Calculated properties

formula, symmetry, system, method, result, measured
SrCuPb, I4₁md, -, HSEsol, "near-Fermi-level density of states (DOS, window half-width ≈ 0.2 eV) 0.423 states/eV per atom", -
TiTaInC, P-6m2, -, BLYP, "near-Fermi-level density of states (DOS, window half-width ≈ 0.2 eV) 0.401 states/eV per atom", -
IrCu, R3̄m, -, WC, "near-Fermi-level density of states (DOS, window half-width ≈ 0.2 eV) 1.166 states/eV per atom; ⟨vF⟩ 3.751 10⁵ m/s; ħω_p (directional average) 7.029 eV; in-plane Drude plasma frequency 7.604 eV; ħω_p,c 5.708 eV; product of resistivity and electron mean free path, averaged over directions 5.311 10⁻¹⁶ Ω m²", -
Ti5MoCo4, P4/mmm, +1.5% biaxial strain in the (110) plane, DFT-r2SCAN, "near-Fermi-level density of states (DOS, window half-width ≈ 0.2 eV) 1.018 states/eV per atom; E_strain 4.664 meV per atom; mean biaxial stress (tension positive) 3.661 GPa", -
Ga₃NAs₂, P3m1, 6 GPa, WC, "near-Fermi-level density of states (DOS, window half-width ≈ 0.2 eV) 0.091 states/eV per atom", -
MgLaNi2Ge2, P-3m1, -, GAM, "near-Fermi-level density of states (DOS, window half-width ≈ 0.2 eV) 0.626 states/eV per atom", -
Hf₂AlN, Immm, -, DFT-PBEsol, "near-Fermi-level density of states (DOS, window half-width ≈ 0.2 eV) 0.525 states/eV per atom; ⟨vF⟩ 4.291 10⁵ m/s; VRH shear modulus G 84.76 GPa; E_VRH 215.1 GPa; Poisson's ratio νH in the Hill approximation 0.269; longitudinal acoustic velocity (polycrystalline average) 5.013 km/s", -
Cu₃AuSn₂, P3̄m1, -, DFT (LDA), "near-Fermi-level density of states (DOS, window half-width ≈ 0.2 eV) 0.336 states/eV per atom", -
Hf3TiC4, Pm-3m, -, MS-PBEl, "near-Fermi-level density of states (DOS, window half-width ≈ 0.2 eV) 0.122 states/eV per atom", -
SnGe₆Si, R3m, -, GAM, "near-Fermi-level density of states (DOS, window half-width ≈ 0.2 eV) 0.027 states/eV per atom", -
HfZrGa2, Amm2, -, DFT-r2SCAN, "near-Fermi-level density of states (DOS, window half-width ≈ 0.2 eV) 0.508 states/eV per atom; ⟨vF⟩ 4.782 10⁵ m/s; ħω_p (directional average) 4.203 eV; product of resistivity and electron mean free path, averaged over directions 14.55 10⁻¹⁶ Ω m²", -
L12 Fe3Pt, Pm-3m, -, r2SCAN+SOC, "near-Fermi-level density of states (DOS, window half-width ≈ 0.2 eV) 0.967 states/eV per atom; highest spin moment of any atom 3.058 μB; largest orbital moment magnitude on any atom 0.087 μB", ordered moment 2.7 μB (for Fe)
NiRh2Zn3, P4/mmm, on the lattice of NiAu2Zn3, optB88-vdW, "near-Fermi-level density of states (DOS, window half-width ≈ 0.2 eV) 0.604 states/eV per atom", -
MoGeSi, F222, with the lattice vectors of TiGeSi, TM, "near-Fermi-level density of states (DOS, window half-width ≈ 0.2 eV) 0.172 states/eV per atom", -
SrPtGe2, R-3m, -, DFT-HSE06, "near-Fermi-level density of states (DOS, window half-width ≈ 0.2 eV) 0.257 states/eV per atom; ⟨vF⟩ 8.482 10⁵ m/s", -
Pt₂GaSi, P4/mmm, -, DFT-PBEsol, "near-Fermi-level density of states (DOS, window half-width ≈ 0.2 eV) 0.335 states/eV per atom; ⟨vF⟩ 8.070 10⁵ m/s; ħω_p (directional average) 6.597 eV; in-plane Drude plasma frequency 6.798 eV; ħω_p,c 6.175 eV; product of resistivity and electron mean free path, averaged over directions 10.05 10⁻¹⁶ Ω m²", -